Simulation summary

According to TPSS, AuCu3Ag4Sb4 (I-42m) (remark: doubtful: it includes the strain energy of another functional's geometry) has a formation energy per atom of 0.0 eV per atom.
At the SevenNet-l3i5 (machine-learned potential) level, NbNi6Si (P-6m2) shows a formation energy per atom of -0.3 eV per atom.
According to HSE06, PdNi2Zn (P4/mmm) has a formation energy per atom of -0.3 eV per atom.
At the r2SCAN level, La4Sr3O9 (R32) shows a formation energy per atom of -3.3 eV per atom.
According to vdW-DF3-opt1, PbGeAs2 (I-42d) has a formation energy per atom of 0.1 eV per atom.
At the PBEsol level, Al5Nb3As (C2) shows a formation energy per atom of -0.3 eV per atom.
According to PET-MAD-S 1.6 (machine-learned potential), Zn3Mg3SeTe5 (P3m1) has a formation energy per atom of -0.8 eV per atom.
According to WC, CuTiZr2 (P4/mmm) has a formation energy per atom of -0.1 eV per atom.
At the RPA@r2SCAN level, zinc-blende AlAs (F-43m) shows a formation energy per atom of -0.7 eV per atom. In experiments on it, the formation enthalpy is -27.8 kcal/mol (298 K).
At the AM05 level, SnCoSi (P21/m) shows a formation energy per atom of -0.3 eV per atom.
According to HSE06, SnInAuPd3 (P3m1) has a formation energy per atom of -0.6 eV per atom.
At the r2SCAN-L level, Ag2B (Immm) shows a formation energy per atom of 0.8 eV per atom.
At the LDA level, Zn2Pb2SSe3 (Pm) (remark: doubtful: it includes the strain energy of another functional's geometry) shows a formation energy per atom of -0.5 eV per atom.
At the HSE06 level, RhMg2 (C2/c) shows a formation energy per atom of -0.4 eV per atom.
According to N12, W5Nb3 (Pmm2) has a formation energy per atom of 0.1 eV per atom.
At the PBEsol level, SrBa2S3 (P-3m1) shows a formation energy per atom of -2.2 eV per atom.
According to HSE06, Al3CuNi2 (P-3m1) has a formation energy per atom of -0.6 eV per atom.
According to HSE06, SnAu2Sc (P4/mmm) has a formation energy per atom of -0.5 eV per atom.
According to AM05, In4Al2AsSb5 (P3m1) has a formation energy per atom of -0.1 eV per atom.
At the r2SCAN-L level, ReWMoS5Te (Cm) (remark: doubtful: it includes the strain energy of another functional's geometry) shows a formation energy per atom of -0.6 eV per atom.
According to PBEsol, ScSbCr2O6 (R3) (remark: not the ground state) has a formation energy per atom of -2.1 eV per atom.
According to PBEsol, BaBiAs (P21/m) has a formation energy per atom of -0.8 eV per atom.
At the r2SCAN level, AlCuPtIr (Pmmm) shows a formation energy per atom of -0.6 eV per atom.
According to SOGGA11, In2Ni4Rh2BC (I4/mmm) has a formation energy per atom of -0.2 eV per atom.
According to r2SCAN, Au5Rh3Ta4 (Cm) has a formation energy per atom of -0.2 eV per atom.
According to PBEsol, Ag3Pd (P63/mmc) has a formation energy per atom of 0.0 eV per atom.
According to PBEsol, SnZrSe4 (I-4) has a formation energy per atom of -0.6 eV per atom.
At the r2SCAN level, ScTaO4 (Pnc2) shows a formation energy per atom of -3.5 eV per atom.
According to rVV10, ZrSn2S2Se4 (P-3m1) has a formation energy per atom of -0.7 eV per atom.
At the r2SCAN level, HfWGaC (P-3m1) shows a formation energy per atom of -0.4 eV per atom.
According to PBEsol, ZnLiN (R3m) has a formation energy per atom of -0.2 eV per atom. As measured, ZnLiN (F-43m) has a formation enthalpy of -137 kJ/mol, or -0.475 eV/atom (powder, high-temperature oxide melt drop solution calorimetry).
According to PET-OMAD-S (machine-learned potential), WGe2 (I4/mmm) has a formation energy per atom of 0.0 eV per atom.